Calculated properties

beta-tungsten monoboride [Cmcm, No. 63] / optB88-vdW / atomic volume 11 Å³ per atom [measured: WB (I41/amd): volume 10.27 Å³/atom (diffraction)]
B1 zinc(II) oxide, +0.5% uniaxial strain along [001] / HSE06 / computed minimum direct band gap 3.878 eV / energy relative to the unstrained structure 0.104 meV/atom / σ (uniaxial, tension positive) 0.685 GPa [measured: unstrained ZnO (P63mc): band gap 3.34 eV]
Mg2CoSn [P63/mmc], +2% uniaxial strain along [11-20], other dimensions held / HSE06 / electronic density of states near the Fermi level (within about 0.2 eV) 0.417 states/eV per atom / energy relative to the unstrained structure 3.449 meV/atom / σ (uniaxial, tension positive) 3.043 GPa
Zr$_{3}$S$_{2}$Se$_{4}$ [R3, No. 146], at 1 GPa / rVV10 / atomic volume 24 Å³ per atom
BaSiF$_{6}$ (barium fluorosilicate) [Fm$\bar{3}$m, No. 225], +4.5% biaxial strain in the (001) plane / PBEsol / atomic volume 21 Å³ per atom [measured: unstrained BaSiF6 (R-3m): volume 13.08 Å³/atom (diffraction)]
rhombohedral ordered In0.75Ga0.125Al0.125As [R3m, rhombohedral] / PET-OMAD-S (machine-learned potential) (remark: without LO-TO splitting) / highest Γ-point phonon frequency 348 1/cm
TaV$_{2}$TiC$_{4}$ [R3m, No. 160] / optB88-vdW (remark: doubtful: it includes the strain energy of another functional's geometry) / formation energy -0.7 eV/atom
tetragonal perovskite SRO [I4/mcm, No. 140], +2% uniaxial strain along [001], other dimensions held / r2SCAN (remark: without LO-TO splitting) / highest Γ-point phonon frequency 647 1/cm
Mg3BN3 [P4/mmm] / LDA (remark: doubtful: the gap is so narrow that the bands may be inverted) / directionally averaged hole effective mass (harmonic mean) 0.747 mₑ
BaCa3Pd [Pm-3m] / HSE06 (remark: doubtful: it includes the strain energy of another functional's geometry) / formation energy -0.3 eV/atom
TiCs$_{2}$Cl$_{4}$Br$_{2}$ [C2/m, No. 12] / PET-OMAD-S (machine-learned potential) / K$_{0}$ 11 GPa
TiIr7 [Fm-3m] / GFN1-xTB (tight binding) (remark: without LO-TO splitting) / highest Γ-point phonon frequency 172 1/cm
GaPtNb [F$\bar{4}$3m, No. 216] / PBEsol / formation energy -0.6 eV/atom
Bi3O4Cl [P4/mmm], on the lattice of Bi3O4Br / CAM-B3LYP / computed band-gap energy 4.9 eV [measured: unstrained Bi3O4Cl (C2/c): band gap 3.16 eV (powder, optical absorption edge)]
half-Heusler ScAuSn [F-43m] / MACE-MPA-0 (machine-learned potential) / formation energy -0.8 eV/atom
wulfenite (PbMoO4) [I41/a] / PBEsol (remark: without LO-TO splitting) / highest Γ-point phonon frequency 867 1/cm [measured: highest zone-centre phonon 876 cm⁻¹ (tetragonal wulfenite, powder, Raman spectroscopy)]